Simulation summary

PET-MAD-S 1.6+D3(BJ) (machine-learned potential) predicts that C2F4 in P2_1/c (under an applied pressure of 2 GPa) has a volume per atom of 10.7 Å3/atom.
SevenNet-0 (machine-learned potential) predicts that Ca2RuZnO6 in I4/m has a volume per atom of 11.8 Å3/atom.
PET-OMat-S (machine-learned potential) predicts that In5N2As3 in Imm2 has a volume per atom of 23.2 Å3/atom.
GGA-PBEsol predicts that YAP (YAlO3) has a volume per atom of 10.1 Å3/atom. Experimentally, YAlO3 (P63/mmc) has a volume of 12.34 Å³/atom (diffraction).
GGA-PBEsol predicts that PbSnO3 in Fd-3m (at 2 GPa) has a volume per atom of 14.7 Å3/atom. Experimentally, PbSnO3 (Fd-3m) at ambient pressure has a volume of 15.39 Å³/atom (diffraction).
optB88-vdW gives Cu7Cd in Fm-3m (under an applied pressure of 5 GPa) a volume per atom of 12.6 Å3/atom.
GGA-PBEsol predicts that Ag2NiCuAl6 in Amm2 has a volume per atom of 14.9 Å3/atom.
LDA predicts that SrAlGeH in P3m1 has a volume per atom of 18.2 Å3/atom.
PET-MAD-S 1.6 (machine-learned potential) gives YZnPb in P6_3/mmc a volume per atom of 24.0 Å3/atom.
r²SCAN predicts that PbSi7C2 in Cm has a volume per atom of 17.4 Å3/atom.
GGA-PBEsol predicts that Ta2O5 in C2/m has a volume per atom of 17.9 Å3/atom. When Ta2O5 (Pmmm) is measured, the volume is 12.73 Å³/atom (diffraction).
r²SCAN gives NbB12 in Fm-3m a volume per atom of 7.6 Å3/atom.
LDA predicts that ordered CdSe0.5Te0.5 in P3m1 has a volume per atom of 30.5 Å3/atom.
MACE-MPA-0 (machine-learned potential) predicts that Sr2MnN2O8 in C2/m has a volume per atom of 14.3 Å3/atom.
r²SCAN gives Zr6B3N2 in C2/m a volume per atom of 14.8 Å3/atom.
r²SCAN gives Sc4CAs2 in I4/mmm a volume per atom of 18.7 Å3/atom.
MACE-MPA-0 (machine-learned potential) predicts that Fe4Ni3Pt2 in Imm2 has a volume per atom of 12.7 Å3/atom.
MACE-MPA-0 (machine-learned potential) predicts that YRu3AlSn in P6/mmm has a volume per atom of 18.1 Å3/atom.
r²SCAN gives BiAlCl6 in R-3 a volume per atom of 24.5 Å3/atom. Measurements on BiAlCl6 (P21/c) find a volume of 29.79 Å³/atom (diffraction).
MACE-MPA-0 (machine-learned potential) gives CoTi2O4 in Fd-3m a volume per atom of 11.1 Å3/atom.
rev-vdW-DF2 gives ScGa2Sb3As6 in P3m1 a volume per atom of 29.0 Å3/atom.
PET-OMat-S (machine-learned potential) gives NiPtCuAl5 in P4mm a volume per atom of 14.2 Å3/atom.
HISS gives LaNi4Ga2Al in R-3m a volume per atom of 14.9 Å3/atom.
GGA-PBEsol gives Cs2NiF5 in P4/mmm a volume per atom of 20.4 Å3/atom.
GGA-PBEsol gives Au2SnSe2Te in Cmc21 (at 0.5 GPa) a volume per atom of 27.8 Å3/atom.
r2SCAN+rVV10 predicts that C6H8I2N2Ni in P2/c has a volume per atom of 13.6 Å3/atom.
r²SCAN gives SrB2PtO6 in R-3 ((0001) biaxial strain, ε = -1.2%) a volume per atom of 11.5 Å3/atom.
r²SCAN predicts that YMn2Co2 in I4/mmm ((110) biaxial strain, ε = -1%) (remark: doubtful) has a volume per atom of 15.4 Å3/atom.
r²SCAN predicts that Ca2Cu2AsSb in Pmmn has a volume per atom of 21.7 Å3/atom.
GGA-PBEsol predicts that CmO2 in Fm-3m has a volume per atom of 12.8 Å3/atom.
PET-OMat-S (machine-learned potential) gives VFe2Pt2 in C2/m (under uniaxial strain of +1% in the [010] direction) a volume per atom of 13.6 Å3/atom.
GGA-PBEsol gives Ti3As in Pm-3n a volume per atom of 15.2 Å3/atom.